DFT results

[r²SCAN+rVV10] BaAgTeF [P4/nmm, no. 129]: cell volume per atom = 24.5 A^3/atom
[r²SCAN] Ti2NbZn(110) surface [F-43m, no. 216]: WF = 3.64 eV
[r²SCAN] barium metaantimonate (BaSb2O6) [P-31m, no. 162]: shear modulus = 44 GPa, elastic modulus = 114 GPa
[r²SCAN] MgCu4Sn-type LaMgNi4(331) surface: surface energy = 1.48 J/m²
[r²SCAN+rVV10] CeAg8Te6 [R-3, no. 148]: ΔEf = -0.35 eV atom⁻¹
[r²SCAN] CeMnNi4 [F-43m, no. 216]: largest atomic magnetic moment = 4.12 μ_B, μ0M = 0.71 T, spin polarization ratio at the Fermi energy (absolute value) = 49 %, min(E_non-FM) − EFM = 100 meV per magnetic atom; vs measured: net moment 0.823 μB/atom (at 2 K, by magnetisation measurements)
[r²SCAN+U] Sr2MnReO6 [C2/m, no. 12]: magnetic moment per atom = 0.40 μB/atom; vs measured: Sr2MnReO6 (double perovskite, P21/c): saturation moment per atom 0.28 μB (4.2 K, at 5 T)
[r²SCAN with spin-orbit coupling] anti-Ruddlesden-Popper Ca4Sb2O [I4/mmm]: ΔSO (r2SCAN+SOC) = 0.557 eV, r2SCAN spin splitting at the valence band maximum = 0.000 meV, r2SCAN k-linear spin-splitting coefficient at the VBM = 0.00 eV Å, relative weight of the Rashba component in the r2SCAN valence-band-edge spin texture = 0.00 %, CB-edge spin splitting Δc from r2SCAN = 0.000 meV
[r²SCAN] ScFe3B2 [P6/mmm], (20-21) surface: surface energy = 2.57 J/m²
[r²SCAN] silver metaborate (AgBO2) [Cc, no. 9], (010) surface plane: surface energy = 0.59 J/m²
[r²SCAN] chalcopyrite copper thiogallate: shear modulus = 39 GPa, elastic modulus = 103 GPa
[r²SCAN] D022 TaPd3(001) surface [I4/mmm, no. 139]: WF = 4.25 eV
[constrained RPA (on r²SCAN's bands without spin)] vanadium(IV) oxyfluoride (VOF2) [Cc, no. 9], bands: r2scan: cRPA Hubbard U for the frontier d bands = 3.1 eV, cRPA U/W ratio of the frontier d bands = 3.51, energy needed to transfer an electron from one ion to another, normalized by its orbitals' broadening from hopping = 3.56
[a second structure type] O3-NaScO2 [R-3m], type: chalcopyrite: volume change on transformation to the chalcopyrite structure = 30.9 %, computed shift in the Kohn–Sham gap upon conversion to the chalcopyrite polymorph = -0.22 eV
[r²SCAN] NaTl2ScF6 [Fm-3m], (210) surface: surface energy = 0.39 J/m²
[HSE06] alpha-calcium orthosilicate [P-3m1, no. 164]: computed band-gap energy = 5.11 eV
[r²SCAN] TaZn3(311) surface [Pm-3m, no. 221]: WF = 4.14 eV
[r²SCAN] Ba3PdIn2 [Pnma, no. 62]: bulk modulus B0 = 23 GPa
[r²SCAN+rVV10] alacranite (As8S9), (111) surface plane: surface energy = 0.17 J/m²
[HSE06] AgInSiS4 [I-4]: cell volume per atom = 24.5 A^3/atom
[r²SCAN+rVV10] Ca3BN3 [P4/mmm, no. 123]: cell volume per atom = 14.4 A^3/atom; vs measured: volume 14.78 Å³/atom (diffraction)
[r²SCAN+rVV10] Cd3Ga2Se6 [R3, no. 146]: ΔEf = -0.68 eV atom⁻¹
[GW (G0W0 from r²SCAN)] cadmium metaarsenate (CdAs2O6) [P-31m, no. 162]: computed band-gap energy = 4.86 eV
[r²SCAN] pyrite-type magnesium dioxide(100) surface: surface energy = 1.04 J/m²
[r²SCAN] RuNbO4 [C2/m]: cell volume per atom = 11.2 A^3/atom
[LDA] full-Heusler ScAu2Al: computed band-gap energy = 0.00 eV; vs measured: band gap 0 eV (a metal, no gap)
[DFT (HSE06)] Mg3NiO4 [Pm-3m, no. 221]: bandgap of the HSE06 calculation used as input to G0W0 = 5.08 eV
[r²SCAN] Ti2NiB2 [P4/mbm, no. 127]: ΔEf = -0.78 eV atom⁻¹
[r²SCAN] 19H-carborundum(10-11) surface: surface energy = 3.40 J/m²; vs measured: SiC (phase not stated): mean surface energy 2.8 J/m² (ceramic)
[AFQMC on cohesion (against r²SCAN)] SrAs2O6 [P-31m, no. 162]: AFQMC correction to the cohesive energy = 0.04 eV atom⁻¹
[r²SCAN] bismuth ruthenium oxide (Bi2Ru2O7) [Fd-3m, no. 227], (311) surface plane: surface energy = 1.07 J/m²
[a fit to the RPA's screening (on r²SCAN's bands)] Na2OsO4 [P-62m]: range-separation parameter μ = 1.33 Å⁻¹